Simulation summary

| Formula | Space group | Case | Method | Remark | Result | experimental value |
|---|---|---|---|---|---|---|
| trigonal SnGe7Si4 | #156 | B-for-Si substitution (next to 1 Si and 3 Sn), on 1 of 12 sublattice sites | GFN1-xTB (tight binding) | - | computed gap between filled and empty levels 0.000 eV | - |
| rocksalt magnesia | - | - | PBEsol+D3(BJ) | - | volume 9 Å³ per atom | volume = 9.34 Å³/atom (300 K, diffraction) |
| hexagonal WMoSe4 | #187 | As-for-Se substitution (next to 3 W), on 1 of 16 sublattice sites | GFN1-xTB (tight binding) | - | computed widest gap near the Fermi level 0.246 eV; computed gap between filled and empty levels 0.000 eV | Mo0.5W0.5Se2 (monolayer, P63/mmc): optical gap = 1.65 eV (monolayer, 12 K, photoluminescence) |
| orthorhombic Al2Ga2SbAs3 | #42 | - | PBEsol | doubtful | static dielectric constant 15 | - |
| MnNiAlSi | F-43m | - | MACE-MPA-0 (machine-learned potential) | - | bulk modulus 143 GPa | - |
| InGaN2 | - | (11-20) film, about 8 Å thick (on the ordered crystal's own axes) | HSE06@PBE | - | computed band gap 1.8 eV | - |
| tetragonal CuLaSb2 | #129 | (1 0 0) surface, film thickness 6.6 Å | PBE | - | surface energy 0.8 J/m² | - |
| monoclinic Zr5HfN6 | #12 | - | PBEsol | - | density of states within about 0.4 eV of the Fermi level 0.309 states/eV per atom | - |
| hexagonal ZrHf9 | #187 | - | LDA | - | density of states within about 0.4 eV of the Fermi level 0.918 states/eV per atom | - |
| γ-lithium metaaluminate | - | (0 0 1) surface, film thickness 9.4 Å | rigid-ion Morse (force field) | - | surface energy 2.0 J/m² | - |
| rhombohedral HgZnSTe | #160 | Bi-for-Te substitution, on 1 of 7 sublattice sites | PBE | - | lattice constant a 4.312 Å; lattice constant c 21.13 Å; mean distance from the doped site to its 4 nearest neighbours 2.733 Å; change in volume per atom 0.775 % | - |
| TaSnSe4 | C2/m | sheet, 1 layer | PBE+D3(BJ) | - | formation energy -0.4 eV per atom | - |
| Ti2SiGe | Pmma | - | LDA | - | density of states within about 0.4 eV of the Fermi level 0.658 states/eV per atom | - |
| TaGeSi | P3212 | (0001) surface, 6.7 Å film | PET-MAD-S 1.6 (machine-learned potential) | - | surface energy 2.0 J/m² | - |
| CV2 | - | (10-10)-oriented film, thickness ~10 Å, Ta replacing the outermost V atoms | PBEsol | - | magnetic moment 0.0 μB per atom | - |
| monoclinic PtHfS2Se2 | #6 | 2D sheet, 2L | rev-vdW-DF2 | doubtful: the gap is so narrow that the bands may be inverted | electron effective mass 0.48 electron masses | - |
| WC-type MoN | P-6m2 | (11-20) surface, 4.3 Å film | MACE-MPA-0 (machine-learned potential) | - | surface energy 2.0 J/m² | - |
| hexagonal CuScSi | #189 | (10-10) surface, film thickness 21.9 Å | PBEsol | - | density of states within about 0.2 eV of the Fermi level 0.268 states/eV per atom | - |
| IrBi2 | P21/c | (010) surface, 13.6 Å film | PBEsol | - | work function 4.3 eV | - |
| rock-salt TiN | Fm-3m | - | r2SCAN | - | density of states within about 0.4 eV of the Fermi level 0.418 states/eV per atom | - |
| monoclinic CrTi3N4 | #12 | (0 1 0) surface, film thickness 5.9 Å | SevenNet-0 (machine-learned potential) | - | surface energy 2.1 J/m² | - |
| cubic BST 50/50 | #225 | - | PBEsol | doubtful: it includes the strain energy of another functional's geometry | energy of mixing from SrTiO3 and BaTiO3 in the I4/mcm structure 8.211 meV/atom | - |
| TiSnS3Se | P3m1 | Ta substituting for Ti, 1 in 4 | PBE+D3(BJ) | doubtful | net spin moment of the cell 0.098 μB; largest spin moment on one atom 0.019 μB | - |
| zinc-blende AlP | F-43m | (110) surface, 3.8 Å film | PBE+D3 | doubtful: it includes the strain energy of another functional's geometry | surface energy 1.0 J/m² | - |
| rhombohedral ZnK4As2 | #166 | neutral K vacancy defect (9-fold site), 28-site supercell | PBE+D3(BJ) | - | computed widest gap near the Fermi level 0.731 eV; computed gap between filled and empty levels 0.000 eV | - |
| tetragonal Pt5Ni7Fe2Mn2 | #121 | - | PET-OMat-S (machine-learned potential) | - | bulk modulus 169 GPa | - |
| cubic BaCl2 | Fm-3m | (111) surface, 4.3 Å film | r2SCAN | - | electron affinity 1.5 eV | - |
| 2H-MoTe2 | P63/mmc | sheet, 1 layer | rev-vdW-DF2 | - | ionization energy 5.1 eV | MoTe2 (P63/mmc): ionisation energy = 4.9 eV ((0001) face, photoemission) |
| orthorhombic MoWNbSi6 | #44 | neutral Si vacancy defect (next to 2 Mo, 2 Nb, 5 Si and 1 W), 27-site supercell | PBE | - | density of states within about 0.4 eV of the Fermi level 0.396 states/eV per atom | - |
| cubic Si5C3 | #215 | In-for-Si substitution (next to 4 Si), on 1 of 20 sublattice sites | LAK | doubtful: the moment doesn't fit the electron count, so bands are partly filled on this k-mesh | net spin moment of the cell 0.852 μB; largest spin moment on one atom 0.177 μB | - |
| triclinic In3Sc4N7 | #2 | Se-for-N substitution (next to 3 In and 3 Sc), on 1 of 14 sublattice sites | PBEsol | - | lattice constant a 3.284 Å; lattice constant b 7.311 Å; lattice constant c 8.026 Å; mean distance from the doped site to its 6 nearest neighbours 2.540 Å; change in volume per atom 5.338 % | - |
| trigonal ZrHfSe4 | #164 | neutral H interstitial, 24-site supercell | optB86b-vdW | - | computed gap between filled and empty levels 0.000 eV | - |